## trigonal MgO₃Zn₂ (space group P3m1)
HSE06@PBE results
calculated smallest direct gap: 2.991 eV
measured: MgO3Zn2 (alloy, P63mc): band gap 3.99 eV (film, optical transmission)

## rhombohedral Mo₂N (space group R3̄m), -1.5% biaxial strain in the (0001) plane
PBEsol results
near-Fermi-level density of states (DOS, window half-width ≈ 0.2 eV): 0.556 states/eV per atom
average band velocity magnitude at E_F: 4.099 10⁵ m/s

## orthorhombic Al₅Ta₃ (space group Pmmm), +2% biaxial strain in the (001) plane
PBE results
mean atomic volume: 16.7 Å³ per atom

## monoclinic ordered Mg₀.₂₅Cd₀.₂₅Zn₀.₅O (space group Cm)
PBE results
minimum first-shell coordination distance d_min of Cd: 2.172 Å
longest Cd bond length in the first coordination shell: 2.204 Å

## orthorhombic O₅Ta₂ (space group Cmmm), +3% uniaxial strain along [100]
PW91 results
hole eff. mass (directional harmonic avg.): 2.337 m_e

## Sn2SeTe (space group C2/m)
PBEsol results
calculated band gap E_g: 0.00 eV

## Ge2BiSbTeSe4 (space group Cm), -1.2% biaxial strain in the (100) plane
PBEsol results
mean in-plane stress σ_∥ (positive = tensile): -1.461 GPa

## Mn2Ge2Se3Te (space group Pm), -2.4% uniaxial strain along [100]
rev-vdW-DF2 results
mean atomic volume: 21.9 Å³ per atom